Simulation summary

When Mn substituting for Al at the Σ5 (310)[001] symmetric tilt grain boundary in L12 Al3Sc (substituting for Al 0.9 Å from the boundary plane, one solute atom per 1.06 nm²) is calculated with DFT-r2SCAN (remark: not checked against measurements), the ΔE$_{seg}$ from a substitutional site in bulk Al$_3$Sc (negative = attractive) is -1.12 eV.
When an O atom (bonded to 4 In; 3.26 Å from the defect) at an O vacancy (charge 0; the missing O was bonded to 3 In; nearest metals In at 1.7 Å, In at 2.0 Å, In at 2.1 Å, In at 3.7 Å and In at 3.7 Å) in amorphous oxide of In and Ga in the atomic ratio 3:1 is calculated with DFT-r2SCAN (remark: such values missed their lab check; a learned potential made the glass; the structure isn't a minimum in HSE06; it may ionize in a larger cell), the ¹⁷O quadrupolar coupling constant C_Q is 1.92 MHz and the asymmetry parameter η of the electric field gradient tensor is 0.73.
We ran B2GP-PLYP-D3(BJ)//ωB97X-D3(BJ) on the gas-phase dissociative ionization e⁻ + InMe(NH3) → In(NH3) + CH3⁺ + 2 e⁻ (remark: not checked against measurements) and found that its thermodynamic threshold (T = 0 K) is 12.00 eV.
In experiments on CaSi (Cmcm), a = 4.59, b = 10.795, c = 3.91 Å (diffraction, on the paper's own axes). When CrB-type CaSi (lattice parameters ordered b > a > c) is calculated with RPBE, the lattice parameter a is 4.593 Å, the b lattice parameter is 10.870 Å and the unit-cell edge length c is 3.930 Å.